| crystal | symmetry | system | theory | remark | result | expt. |
|---|---|---|---|---|---|---|
| Ag2Y3Sc | P4/mmm | constrained to the LaY3Ag2 lattice | HSEsol | - | density of states N(E) averaged over approximately E_F ± 0.2 eV 0.994 states/eV per atom | - |
| Heusler GaMnCo2 | Fm-3m | - | HSE06 hybrid DFT | - | density of states N(E) averaged over approximately E_F ± 0.2 eV 0.269 states/eV per atom; degree of spin polarisation around E_F -6.88 %; maximum atom-resolved spin moment 4.015 μB | ordered moment 3 μB (L21, for Mn) |
| MoHf2 | Cmcm | -1% uniaxial deformation along [010] | MACE-MPA-0 (machine-learned potential) | without LO-TO splitting | ω_max(Γ) 150 cm⁻¹ | - |
| L12 Pt3Cr | - | (110) biaxial strain, ε = +0.75% | DFT (PBEsol) | - | cell volume per atom 14.5 Å³ per atom | unstrained Pt3Cr (Pm-3m): volume 14.52 Å³/atom (diffraction) |
| PbGe3Si | Imm2 | constrained to the SnGe3Si lattice | PET-OMAD-S (machine-learned potential) | without LO-TO splitting | ω_max(Γ) 457 cm⁻¹ | - |
| D03 triiron silicide | - | -0.8% uniaxial deformation along [001] | r2SCAN meta-GGA | - | magnetization M 1.65 μB/atom | unstrained Fe3Si (DO3, Fm-3m): saturation moment per atom 1.2 μB (extrapolated to 0 K) |
| GaSbTeO6 | P312 | - | MACE-MPA-0 (machine-learned potential) | - | C44 15.12 GPa; ν_VRH 0.316; aggregate compressional wave velocity V_P 4.542 km s⁻¹; aggregate shear-wave velocity V_S 2.354 km s⁻¹; elastic-constant Debye temperature T_D 315.3 K | - |
| OsNbSb | F-43m | - | DFT (PBEsol) | - | formation enthalpy -0.27 eV atom⁻¹ | - |